First-principles data

HSE06@PBE run on ilmenite-type CaSnO3, at p = 12 GPa finished: theoretical smallest direct gap = 5.458 eV
PBE+D3(BJ) run on W3MoS3Se5 (P3m1, trigonal), [11-20] axis strained by -3%, remaining dimensions unchanged finished: mean distance to the nearest neighbour = 2.456 Å, shortest distance from Se to its first shell of neighbours = 2.510 Å, longest distance from Se to its first shell of neighbours = 2.538 Å
DFT-PBEsol run on NbWSi4 (P21/m, monoclinic), (001) in-plane biaxial strain of +1.2% finished: density of states within about 0.4 eV of the Fermi level = 0.263 states/eV per atom, energy relative to the unstrained cell = 6.252 meV/atom, mean in-plane stress, positive in tension = 6.049 GPa
DFT (r2SCAN) run on Li3AlGa2S3Se3 (Cm, monoclinic) finished: theoretical smallest direct gap = 1.511 eV
rigid-ion Morse (force field) run on BaSrZr2O6 (P4/mmm, tetragonal), ε_[100] = +0.8%, uniaxial finished: energy relative to the unstrained cell = 1.015 meV/atom, uniaxial stress, positive in tension = 2.744 GPa
PET-OMAD-S (machine-learned potential) run on NiAs2 (C2/c, monoclinic), [001] axis strained by +3%, remaining dimensions unchanged (remark: without LO-TO splitting) finished: highest zone-center phonon frequency = 292 cm⁻¹
DFT-PBEsol run on LiInS2 (P3m1, trigonal) finished: volume = 22.4 Å³ per atom [observed: LiInS2 (Pna21): volume = 22.43 Å³/atom (diffraction)]
DFT-PBEsol run on InGaSb2 (P3m1, trigonal) (remark: doubtful) finished: shear modulus (Hill average) = 24.40 GPa, Young's modulus (Hill average) = 62.19 GPa, elastic constant C11 = 80.64 GPa, elastic constant C12 = 30.94 GPa, elastic constant C13 = 23.13 GPa, elastic constant C33 = 98.40 GPa
DFT-PBEsol run on Cs2Sn2Cl3Br3 (P4mm, tetragonal), (110) in-plane biaxial strain of +1.6%, no out-of-plane cell relaxation finished: mean distance to the nearest neighbour = 2.986 Å, shortest distance from Cl to its first shell of neighbours = 2.661 Å, longest distance from Cl to its first shell of neighbours = 2.902 Å
DFT-PBE run on YIn4N5 (I4/m, tetragonal) finished: bulk modulus = 155 GPa
rev-vdW-DF2 run on Ga2PCl (P-6m2, hexagonal) finished: hole mass (harmonic mean over directions) = 1.010 m_e
DFT-PBE run on Ca2AuAlO4 (P4/mmm, tetragonal) finished: volume = 13.3 Å³ per atom
DFT-PBEsol run on Na6S5O (P31m, trigonal), (0001) in-plane biaxial strain of +3.6% finished: strain normal to the (0001) plane = 0.457 %
PET-OMAD-S (machine-learned potential) run on Cd3ZnSe3Te (P3m1, trigonal) finished: bulk modulus = 50 GPa
DFT (r2SCAN) run on LiCdF3 (Pm-3m, cubic) finished: volume = 16.4 Å³ per atom
DFT-PBE run on La2O2Se (P-3m1, trigonal), ε_[0001] = +2%, uniaxial finished: hole mass (harmonic mean over directions) = 0.916 m_e
DFT (LDA) run on TiNbSi2 (Pmmm, orthorhombic), ε_[010] = +3%, uniaxial finished: lowest optical phonon at the zone centre (negative if imaginary) = -74.23 cm⁻¹
DFT-PBE run on HfCrCSi (R3m, rhombohedral), at p = 6 GPa finished: volume = 12.8 Å³ per atom
DFT (r2SCAN) run on SnGeSiO6 (Cc, monoclinic) finished: formation energy = -2.20 eV per atom
DFT (r2SCAN) run on TaSiCSn (Pmm2, orthorhombic) finished: volume = 16.9 Å³ per atom
MACE-MPA-0 (machine-learned potential) run on NaSn3 (Pm-3m) finished: bulk modulus = 42 GPa
DFT-PBEsol run on ZrO2 (P42/nmc), -1.2% uniaxial strain along [001] finished: lattice constant a = 3.592 Å, lattice constant c = 5.114 Å, density = 6.203 g/cm³, mean distance to the nearest neighbour = 2.082 Å, shortest distance from Zr to its first shell of neighbours = 2.082 Å, longest distance from Zr to its first shell of neighbours = 2.082 Å [observed: unstrained ZrO2 (tetragonal, P42/nmc): a = 5.11 Å (face-centred fluorite-type cell), density = 6.1 g/cm³]
DFT (r2SCAN) run on Zn3SiGe2N6 (C2/m, monoclinic) finished: lattice constant a = 5.049 Å, lattice constant b = 8.748 Å, lattice constant c = 5.281 Å, density = 6.811 g/cm³, mean distance to the nearest neighbour = 2.011 Å, β of the conventional cell = 108.5 °
GFN1-xTB (tight binding) run on SnSi4C5 (Imm2), -4.5% biaxial strain in the (001) plane finished: energy relative to the unstrained cell = 52.44 meV/atom, mean in-plane stress, positive in tension = -16.80 GPa
HSE06@PBE run on BiSeS (C2/m) finished: theoretical smallest direct gap = 1.520 eV
DFT-PBEsol run on Ba2ZrPbO6 (P4/mmm, tetragonal), (001) in-plane biaxial strain of -1.5% (remark: doubtful: the gap is so narrow that the bands may be inverted) finished: mean electron effective mass = 0.16 electron masses
PET-OMat-S (machine-learned potential) run on Sc2InAl2N5 (Imm2), Imm2 order with 68% unlike pairs finished: energy relative to the Imm2 order with 37% unlike pairs = 36.12 meV/atom
SevenNet-0+D3(BJ) (machine-learned potential) run on In2Ga2Se3Te (P3m1, trigonal), under +0.75% shear between [1-100] and [0001] finished: energy relative to the unstrained cell = 0.033 meV/atom, shear stress = 0.048 GPa
DFT (LDA) run on Li2SiO3 (Cmc21, orthorhombic), (100) in-plane biaxial strain of -2.4%, no out-of-plane cell relaxation finished: theoretical smallest direct gap = 5.971 eV
SevenNet-l3i5 (machine-learned potential) run on Sn2Si3C2Ge3 (R3m, rhombohedral) (remark: doubtful: it relaxed to a cell whose proportions differ from the given one's by over 8%) finished: bulk modulus = 65 GPa
PET-OMAD-S (machine-learned potential) run on WReO6 (Cmmm, orthorhombic) finished: lowest optical phonon at the zone centre (negative if imaginary) = 20.92 cm⁻¹
DFT-PBE run on Ti4CrC5 (R-3m, rhombohedral), (0001) in-plane biaxial strain of -1.5% finished: lattice constant a = 2.978 Å, lattice constant c = 37.40 Å, density = 5.263 g/cm³, mean distance to the nearest neighbour = 2.111 Å, shortest distance from Cr to its first shell of neighbours = 2.059 Å, longest distance from Cr to its first shell of neighbours = 2.059 Å